First-principles data

With r2SCAN, we obtain for LaPt3Cu2 (P6/mmm) a ρ_calc of 13.59 g/cc, a cohesive energy (E_coh) of 5.54 eV/atom and a Fermi-level density of states of 0.431 per eV per atom.
Calculations on Co₃H (Immm) with r2SCAN yield a cell volume per atom of 8.5 Å^3/atom.
Calculations on LiYSiO₄ (Pnma) with r2SCAN yield a ρ_calc of 3.73 g/cc, an E_compound − E_competing phases of 16 meV atom⁻¹ and a cohesive energy (E_coh) of 6.36 eV/atom.
With HSE06, we obtain for ordered Hf₀.₅Ti₀.₅O₂ (P2/c) a theoretical Eg of 4.94 eV. When Hf0.5Ti0.5O2 (orthorhombic, Pbcn) is measured, the optical gap is 3.42 eV (film, annealed, indirect allowed transition, XPS Hf:Ti 0.38:0.62, optical absorption).
With r2SCAN, we obtain for LuSbO₄ (I4₁/a) a net magnetization of 0.00 Bohr magnetons per atom.
Calculations on KNi₂AlO₆ (R-3) with r2SCAN+rVV10 yield a rigidity modulus of 43 GPa and a Young's modulus E of 109 GPa.
Calculations on In₂ZrBr₆ (P-31c) (spin-unpolarized) with r2SCAN+rVV10 yield a ρ_calc of 4.17 g/cc and a cohesive energy (E_coh) of 3.43 eV/atom.
Calculations on YBi₂O₄Cl (P4/mmm) with r2SCANh yield a theoretical Eg of 2.48 eV. In experiments on YBi2O4Cl (P4/mmm), the optical gap is 2.5 eV (from a Tauc plot that assumes an indirect gap, at an unstated temperature, by diffuse reflectance, on a powder).